Compound  Space group  Case  Functional  Remark  Result  observed
La2AlSi2  No. 71  -  r2SCAN+SOC  -  formation enthalpy -0.7 eV/atom  -
half-Heusler HfPtGe  F-43m  -  LDA  -  harmonic mean of the directional hole effective masses 0.343 m_0; isotropic shear modulus μ (Hill approximation) 68.19 GPa; VRH Young's modulus 181.0 GPa; stiffness matrix element C11 238.6 GPa; stiffness matrix element C12 142.6 GPa  -
tetragonal ZrOS  P4/nmm  -  HISS+SOC  -  average volume per atom 13 Å³/atom  ZrOS (P213): volume 15.40 Å³/atom (diffraction)
InB3N4  P-43m  -1% biaxial strain in the (111) plane  GFN1-xTB (tight binding)  -  calculated minimum direct band gap 3.999 eV  -
Mg2NiAu  No. 225  -  PBEsol  -  resistivity ρ at 300 K 7 μΩ-cm  -
Y2ScAl6  No. 191  in the unit cell of Y2ScGa6  r2SCAN  doubtful  DOS near EF (about ±0.2 eV) 0.491 states/eV per atom  -
V3Mn  Cmmm  -  PET-OMat-S (machine-learned potential)  -  average volume per atom 13 Å³/atom  -
AcInTe2  No. 11  -  r2SCAN  -  formation enthalpy -1.3 eV/atom  -
PtNiCu6  No. 123  -  PBEsol  without LO-TO splitting  top zone-centre optical mode 261 1/cm  -
PdTl2F6  No. 225  uniaxial [110] strain of -0.75%  PET-MAD-S 1.6 (machine-learned potential)  -  strain energy per atom 0.089 meV atom⁻¹; σ (uniaxial, tension positive) -0.205 GPa  -
CsBrF2  No. 166  -1.5% isotropic strain within the (0001) plane  r2SCAN  -  ε(0) 6  -
YPd2AlGa2  P-3m1  -  HSE06  doubtful: it includes the strain energy of another functional's geometry  formation enthalpy -0.9 eV/atom  -